First-principles data

We ran WC on NaAlGeSe4 in I-4 and found that its formation energy is -0.7 eV/atom. We ran TPSS on In₂S₃ in No. 9 (-4.5% strain applied along the [010] axis) and found that its calculated band gap is 1.9 eV. In the lab, unstrained In2S3 (β, I41/amd) shows a band gap of 2.0 eV (direct). When HgSnBi₂ in No. 123 is calculated with rVV10 (remark: doubtful: it relaxed to a cell whose proportions differ from the given one's by over 8%), the volume is 31 Å³/atom. We ran DFT-LDA on NaAuF₄ in No. 123 and found that its volume is 18 Å³/atom. When NaAuF4 (I4/mcm) is measured, the volume is 13.90 Å³/atom (diffraction). When SrBi2S4 in Cmcm is calculated with r²SCAN, the lattice constant a is 4.038 Å, the lattice constant b is 13.34 Å, the lattice constant c is 13.70 Å, the density is 5.702 g/cm³ and the mean distance to the nearest neighbour is 2.791 Å. When BaSr₂Ca₃O₆ in No. 5 is calculated with HSE, the mean electron effective mass is 0.45 m_e. We ran revTPSS on Mg₂Ni in No. 140 (remark: doubtful) and found that its density of states within about 0.2 eV of the Fermi level is 0.360 states/eV per atom. When Pb₃ZnSe₃Te in No. 25 is calculated with GGA-PBEsol, the volume is 35 Å³/atom. When ordered Sn₀.₅Si₀.₅O₂ in No. 65 is calculated with QSGW, the calculated band gap is 5.8 eV. When MnRh₂Al in No. 123 is calculated with DFT-LDA, the volume is 13 Å³/atom. When C₁₆H₂₂Se₈ in No. 2 is calculated with rVV10, the calculated smallest direct gap is 0.337 eV. We ran GGA-PBEsol on YAgAl in No. 189 and found that its bulk modulus is 87 GPa. When BaMg₂Si₂O₇ in No. 15 (+1% strain applied along the [100] axis) is calculated with rigid-ion Morse (force field), the volume is 13 Å³/atom. When unstrained BaMg2Si2O7 (C2/c) is measured, the volume is 13.19 Å³/atom (diffraction). We ran HSE on Ga5AsSb4 in I-4 (-0.75% biaxial strain in the (110) plane) and found that its lattice constant c is 5.998 Å, its density is 5.542 g/cm³, its mean distance to the nearest neighbour is 2.554 Å, its shortest distance from Ga to its first shell of neighbours is 2.472 Å, its longest distance from Ga to its first shell of neighbours is 2.653 Å and its strain normal to the (110) plane is 0.472 %. When TaAu in No. 123 is calculated with r2SCAN+rVV10, the calculated band gap is 0.0 eV. We ran r2SCAN+rVV10 on MnCoAl₄O₈ in No. 216 (remark: not the ground state) and found that its volume is 10 Å³/atom.